Computed values

Task: estimate the r²SCAN result for monoclinic Pd5Cd (C2/m).
Answer: volume per atom 15.5 Å3/atom

Task: estimate the r²SCAN result for cubic CuFe2O4 (Fd-3m).
Answer: volume per atom 10.5 Å3/atom

Q: What does r²SCAN give for orthorhombic Hg2Nb2O7 (Ima2)?
A: The volume per atom is 13.2 Å3/atom.

Q: What does r²SCAN give for rhombohedral bismuth telluride (R-3m)?
A: The volume per atom is 36.5 Å3/atom.
Experiment gives it a volume of 33.87 Å³/atom (diffraction).